Simulation summary

In the lab, unstrained K2HgSnSe4 (I-42m) shows a volume of 28.27 Å³/atom (diffraction). Within r²SCAN+rVV10, tetragonal K2HgSnSe4 in I-42m, no. 121 (+3% biaxial strain in the (001) plane) is found to have an average volume per atom of 29.6 Å³ per atom. Within r²SCAN, BeMn3Se4 in R3m (on the lattice of BeZn3Se4) is found to have a net spin moment of 1.87 μB/atom. Within SOGGA, CoAl7 in Fm-3m (remark: without LO-TO splitting) is found to have a highest phonon wavenumber at q = 0 (without LO–TO splitting) of 407 1/cm. Within HISS+SOC, Mo2ReSSe5 in Cm (-1.6% biaxial strain in the (001) plane) is found to have a calculated bandgap energy of 0.00 eV. orthorhombic SrPb4Se5 in Immm, no. 71 was studied in GW (G₀W₀@HSE06), where its calculated bandgap energy equals 1.47 eV. Within GGA-PBEsol, monoclinic Ta3Al2Si4 in C2, no. 5 (on the lattice of Mo3Al2Si4) is found to have a λe-ph of 0.125 and an average distance an electron travels between collisions at 300 K of 30.82 nm. Within r²SCAN, orthorhombic TiPdAg2 in Pmmn, no. 59 is found to have a λe-ph of 0.364 and an average distance an electron travels between collisions at 300 K of 5.319 nm. Within r²SCAN+rVV10, tetragonal plumbous oxide (PbO) in I4/m, no. 87 (remark: without LO-TO splitting) is found to have a highest phonon wavenumber at q = 0 (without LO–TO splitting) of 531 1/cm. YFBr2 in P63/mmc was studied in r²SCAN+D3(BJ), where its calculated bandgap energy equals 4.27 eV. hexagonal SiGe in P-6m2, no. 187 (+1.2% shear strain between [0001] and [11-20]) was studied in GFN1-xTB (tight binding), where its strain-induced change in total energy equals 0.326 meV atom⁻¹ and its shearing stress (τ) equals 0.376 GPa. Within GGA-PBEsol, RuCu8 in I4/mmm is found to have a minimum optical phonon frequency ω_min at the Γ point (imaginary modes negative) of 144.0 1/cm. monoclinic BeHgZn3S3Te2 in Cm, no. 8 was studied in r²SCAN, where its electron effective mass equals 0.16 m₀. rhombohedral Ba2PdSe in R-3m, no. 166 was studied in LDA+SOC (remark: doubtful), where its electron effective mass equals 0.18 m₀. tetragonal Y3Ru2Cd in P4/mmm, no. 123 (on the lattice of Y3Ru2In) was studied in LDA, where its D(E) averaged from about 0.2 eV below to about 0.2 eV above EF equals 0.662 states/eV per atom. tetragonal ZrMoRu in I4mm, no. 107 was studied in LDA, where its D(E) averaged from about 0.2 eV below to about 0.2 eV above EF equals 1.029 states/eV per atom and its Fermi-surface average of vF equals 3.271 10⁵ m/s. Within GGA-PBEsol, tetragonal La2PtNiN in P4/mmm, no. 123 is found to have an elastic tensor component C33 of 247.5 GPa, an elastic tensor component C44 of 22.65 GPa, a νH of 0.355, a polycrystalline P-wave velocity of 4.185 km/s, a vt (polycrystal) of 1.982 km/s and a Debye temperature (elastic) of 248.7 K.